DFT results

Compound & Space group & Case & Method & Remark & Result & experiment \\
\hline
Al$_{3}$B$_{5}$P$_{8}$ & P3m1 & - & DFT (r2SCAN) & - & density of states within about 0.4 eV of the Fermi energy 0.188 states/eV per atom & - \\
Ag$_{8}$LuRbSb$_{4}$ & C2/m & - & DFT-PBE & - & density of states within about 0.4 eV of the Fermi energy 0.219 states/eV per atom & - \\
Hf$_{5}$N$_{6}$Ta & Amm2 & - & DFT-PBE & - & density of states within about 0.4 eV of the Fermi energy 0.283 states/eV per atom & - \\
Th2CoN3 & Immm & - & DFT (LDA) & - & density of states within about 0.4 eV of the Fermi energy 0.401 states/eV per atom & - \\
Au$_{9}$HgSn$_{2}$ & C2 & - & DFT-PBE & - & density of states within about 0.4 eV of the Fermi energy 0.299 states/eV per atom & - \\
Ni$_{9}$SbSn$_{2}$ & I4/mmm & under uniaxial strain of -1.5% in the [100] direction & DFT-PBE & doubtful: the average over energy may be far from the value at the Fermi level itself, and can even change the other way & density of states within about 0.4 eV of the Fermi energy 0.862 states/eV per atom & - \\
Ti2NbN3 & Pmmm & +0.75% shear strain between [001] and [010] & DFT-PBEsol & - & density of states within about 0.4 eV of the Fermi energy 0.424 states/eV per atom; strain energy 0.251 meV per atom; τ$_{shear}$ 1.087 GPa & - \\
Co$_{3}$S$_{4}$ & Fd-3m & under uniaxial strain of +1.5% in the [001] direction & DFT-PBE & - & density of states within about 0.4 eV of the Fermi energy 0.617 states/eV per atom & - \\
Ge$_{2}$Sb$_{2}$SnTe$_{6}$ & R3m & - & rev-vdW-DF2 & - & density of states within about 0.4 eV of the Fermi energy 0.212 states/eV per atom & - \\
B2 AuMn & - & ε$_{biax}$ = +1.5% in the (111) plane & DFT (r2SCAN) & - & density of states within about 0.4 eV of the Fermi energy 0.431 states/eV per atom; highest spin magnetic moment among all atomic sites 4.214 μB & unstrained AuMn (body-centred tetragonal, c/a < 1, P4/mmm): ordered moment 4.2 μB (for Mn) \\
NbFe6Ge6 & P6/mmm & spins ferromagnetic & DFT-PBE & - & density of states within about 0.4 eV of the Fermi energy 0.862 states/eV per atom; spin polarization near E$_{F}$ -23.49 %; highest spin magnetic moment among all atomic sites 2.002 μB & NbFe6Ge6 (P6/mmm): ordered moment 2.05 μB (for Fe, 2 K, powder neutron diffraction) \\
Nb3Ti2Ge3 & P63/mcm & - & DFT-PBEsol & - & density of states within about 0.4 eV of the Fermi energy 0.880 states/eV per atom & - \\
Ni2GeSi & P21/m & +1% biaxial strain in the (001) plane & DFT (r2SCAN) & - & density of states within about 0.4 eV of the Fermi energy 0.261 states/eV per atom & - \\
Si$_{2}$Sn & P3m1 & using the GeSi$_{2}$ cell parameters & DFT-PBEsol & - & density of states within about 0.4 eV of the Fermi energy 0.173 states/eV per atom & - \\
B$_{2}$Mo & P6$_{3}$/mmc & - & DFT-PBE & - & density of states within about 0.4 eV of the Fermi energy 0.295 states/eV per atom & - \\
Mg$_{3}$MnO$_{6}$Zn$_{2}$ & P3m1 & 25% unlike-species pairs, P3m1 ordering & DFT-PBE & not the ground state & density of states within about 0.4 eV of the Fermi energy 0.042 states/eV per atom; spin polarization near E$_{F}$ 63.32 %; highest spin magnetic moment among all atomic sites 4.322 μB & - \\
rock-salt InN & Fm-3m & started as Cmcm & DFT-PBE & - & density of states within about 0.4 eV of the Fermi energy 0.037 states/eV per atom; relative energy vs. the sphalerite-type polymorph 208.5 meV per atom & - \\
CoPt2Ni3Si6 & P4mm & +1% biaxial strain in the (001) plane & DFT (r2SCAN) & - & density of states within about 0.4 eV of the Fermi energy 0.252 states/eV per atom & - \\
Mo$_{3}$Se$_{2}$SnTe$_{6}$ & Cm & - & rev-vdW-DF2 & - & density of states within about 0.4 eV of the Fermi energy 0.355 states/eV per atom & - \\
Hf$_{2}$NbO$_{8}$Zr & Amm2 & under uniaxial strain of +0.75% in the [100] direction & DFT-PBE & doubtful & density of states within about 0.4 eV of the Fermi energy 0.304 states/eV per atom & - \\
ordered SnS$_{0.25}$Se$_{1.75}$ & P3m1 & - & PBE+D3(BJ) & - & density of states within about 0.4 eV of the Fermi energy 0.386 states/eV per atom & - \\
S$_{6}$SnTa$_{3}$ & P6$_{3}$/mcm & - & DFT-PBEsol & - & density of states within about 0.4 eV of the Fermi energy 0.250 states/eV per atom & - \\
Fe$_{4}$ScTa & P-6m2 & treated as non-magnetic & DFT-PBEsol & - & density of states within about 0.4 eV of the Fermi energy 1.448 states/eV per atom; relative energy vs. the run started from ferromagnetic order 44.87 meV per Fe atom & - \\
Ba2CuCrF8 & Fmmm & +0.75% biaxial strain in the (100) plane & DFT-PBE & doubtful & density of states within about 0.4 eV of the Fermi energy 0.388 states/eV per atom; spin polarization near E$_{F}$ 43.25 % & - \\
Al$_{5}$Mo & R-3c & - & DFT (LDA) & - & density of states within about 0.4 eV of the Fermi energy 0.258 states/eV per atom & - \\
C$_{6}$Nb$_{5}$Ta & Pmm2 & - & DFT-PBEsol & - & density of states within about 0.4 eV of the Fermi energy 0.742 states/eV per atom & - \\
MgAg2 & P63/mmc & - & LAK & - & density of states within about 0.4 eV of the Fermi energy 0.367 states/eV per atom & - \\
MgCr4S8 & R3m & +3% uniaxial strain along [11-20] & DFT (LDA) & doubtful: the average over energy may be far from the value at the Fermi level itself, and can even change the other way & density of states within about 0.4 eV of the Fermi energy 0.410 states/eV per atom & - \\
Cr$_{2}$NbO$_{8}$Ti & Cmmm & pressure: 4 GPa & DFT (r2SCAN) & - & density of states within about 0.4 eV of the Fermi energy 0.203 states/eV per atom; spin polarization near E$_{F}$ 100 %; highest spin magnetic moment among all atomic sites 2.525 μB & - \\
Sb3B5N8 & Pmm2 & at 1 GPa & rev-vdW-DF2 & - & density of states within about 0.4 eV of the Fermi energy 0.329 states/eV per atom & - \\
Hf$_{2}$N$_{8}$Ti$_{3}$Zr$_{3}$ & P2/m & - & PW91 & - & density of states within about 0.4 eV of the Fermi energy 0.364 states/eV per atom & - \\
Sn & P4/nmm & - & PBE+D3(BJ) & - & density of states within about 0.4 eV of the Fermi energy 0.555 states/eV per atom & - \\